formula  case  method  bulk modulus [GPa]  experimental value
wurtzite zinc sulfide  at 10 GPa  PET-OMAD-S (machine-learned potential)  121  ZnS (P63mc) at ambient pressure: bulk modulus 76 GPa (single crystal)
α-gallium oxide  -  PET-OMAD-S (machine-learned potential)  211  bulk modulus 220 GPa (powder, synchrotron X-ray diffraction in a diamond-anvil cell)